{"formula": "B8 magnesium telluride", "case": "+4.5% (0001) biaxial strain, out-of-plane dimension fixed", "xc": "r²SCAN", "calculated band gap [eV]": 1.17, "experimental value": "unstrained MgTe (phase not stated): band gap 3.6 eV"}
{"formula": "MnRuIrGa", "sg": "R3m", "xc": "HSE", "calculated band gap [eV]": 0.00}
{"formula": "α-beryllia", "case": "uniaxial [1-100] strain of -2.4%", "xc": "HSE", "calculated band gap [eV]": 9.69, "experimental value": "unstrained BeO (wurtzite, P63mc): band gap 10.6 eV"}
{"formula": "Ga2LaAg3O6", "sg": "C2/m, monoclinic", "case": "uniaxial [100] strain of -1%", "xc": "GGA-PBEsol", "calculated band gap [eV]": 1.06}
{"formula": "Mn3Se4", "sg": "Fd-3m, cubic", "case": "using the Ni3Se4 cell parameters", "xc": "PBEsol+DMFT", "calculated band gap [eV]": 0.00}
{"formula": "ZnSiPSb", "sg": "Cc, monoclinic", "case": "using the ZnSiPAs cell parameters", "xc": "LDA", "calculated band gap [eV]": 0.51}
{"formula": "PTO (PbTiO3)", "sg": "Amm2, orthorhombic", "xc": "DD-r²SCANH", "calculated band gap [eV]": 3.21}
{"formula": "PbSnS2", "sg": "Amm2", "case": "-1% biaxial strain in the (001) plane", "xc": "RS-DDH", "calculated band gap [eV]": 0.69, "experimental value": "unstrained PbSnS2 (Pnma): optical gap 1.05 eV"}
{"formula": "Hg2Ge2TeSe", "sg": "P21/m, monoclinic", "xc": "HSE", "calculated band gap [eV]": 0.00}
{"formula": "Sr2SnI6", "sg": "R-3m", "xc": "HLE17", "calculated band gap [eV]": 2.53}
{"formula": "Co4CaSrN4", "sg": "I422, tetragonal", "xc": "r²SCAN", "calculated band gap [eV]": 0.00}
{"formula": "AlCu2Ag", "sg": "Pm, monoclinic", "case": "uniaxial [010] strain of +2.4%", "xc": "r²SCAN", "calculated band gap [eV]": 0.00}